DFT (PBEsol) gives Ru2NiSi6(100) surface in #71 (7.7 Å slab) a density of states within about 0.2 eV of the Fermi level of 0.417 states/eV per atom.
DFT (PBEsol) predicts that neutral interstitial F (F(i)) in HfZr3S8 in #1 (supercell of 24 atoms) has a largest shift of a host atom of 1.364 Å.
r2SCAN+rVV10 gives orthorhombic FeB4(010) surface (7.9 Å slab) (remark: doubtful) a work function of 5.75 eV.
r2SCAN meta-GGA predicts that YNi2Si2(100) surface in #139 (3.9 Å slab) has a surface energy of 1.88 J/m².
DFT (PBEsol) predicts that rock-salt GaN in Fm-3m has a volume of 9.4 Å³ per atom. In experiments on GaN (P63mc), the volume is 11.52 Å³/atom (diffraction).
DFT (PBEsol) gives the (001) surface of rock-salt TiN in Fm-3m (6.3 Å film) a density of states within about 0.2 eV of the Fermi level of 0.388 states/eV per atom.
DFT (PBE) gives the (11-20) surface of Al4PAs2Sb in P3m1 (10.2 Å film) a calculated band gap of 1.08 eV.
DFT (PBEsol) gives Ge2BiSbTe5 in #8 (remark: without LO-TO splitting) a top optical phonon of 161 cm⁻¹.
LAK gives C1b MnPtSb a density of states within about 0.4 eV of the Fermi level of 0.306 states/eV per atom, a spin polarisation near the Fermi level of 48.49 % and a largest spin moment on one atom of 4.180 μB. When it is measured, the ordered moment is 4.02 μB (half-Heusler, for Mn, spin moment only, XMCD sum rules).
SevenNet-0+D3(BJ) (machine-learned potential) gives a 2D form of 2H-WSSe in #186 (2 layers thick) a cleavage energy of 0.56 J/m².
DFT-LDA predicts that CsRb3Au4 in Im-3m has an energy of formation of -0.13 eV per atom.
PET-MAD-S 1.6 (machine-learned potential) gives marcasite-type RuSb2 an energy of formation of -0.28 eV per atom. Measurements on it find a formation enthalpy of -50.4 kJ/mol (give or take 0.016, by direct synthesis calorimetry).
HSE06 hybrid DFT predicts that Sn substituting for Ga (Sn(Ga)) (next to 4 P) in InGaPSb in #156 (25% Sn doping) has a calculated gap between filled and empty levels of 0.000 eV.
DFT (PBEsol) predicts that B4AsN3 in #215 has a bulk modulus of 269 GPa.
r2SCAN meta-GGA predicts that N substituting for O (N(O)) in CuO in #131 (substituted fraction x = 1/16) has a substitution energy of 2.66 eV.
r2SCAN meta-GGA predicts that a neutral vacant N site (Vac(N)) (site 4 of 6) in GaAlN2 in #8 (supercell of 36 atoms) has a calculated widest gap near the Fermi level of 2.416 eV and a calculated gap between filled and empty levels of 0.262 eV.
MACE-MPA-0 (machine-learned potential) gives the (010) surface of Mg2SiO4 in Pbam (4.4 Å film) a surface energy of 1.60 J/m².
HSE06 hybrid DFT gives Sr2CrO4Cl in #57 a calculated gap between filled and empty levels of 2.373 eV and a largest spin moment on one atom of 0.771 μB.
HSE06 hybrid DFT gives ZrSnS4 in #10 a calculated smallest direct gap of 1.312 eV.
PW91 gives B substituting for N (B(N)) in cubic ZrN (25% B doping) a density of states within about 0.4 eV of the Fermi level of 0.296 states/eV per atom.
DFT (PBE) predicts that O substituting for F (O(F)) in RhF3 in #167 (4.17% O doping) has a net spin moment of the cell of 1 μB and a largest spin moment on one atom of 0.358 μB.
HSE06@PBE gives the (110) surface of zinc-blende SiGe in F-43m (5.9 Å film, hydrogen-capped) an ionization potential of 5.05 eV.
DFT (PBE) predicts that RuIr2NiAl4(10-10) surface in #166 (6.0 Å slab) (remark: doubtful: it includes the strain energy of another functional's geometry) has a surface energy of 2.27 J/m².
DFT (PBEsol) gives ZrTiSi2(100) surface in #31 (3.7 Å slab) (remark: doubtful: it includes the strain energy of another functional's geometry) a surface energy of 2.20 J/m².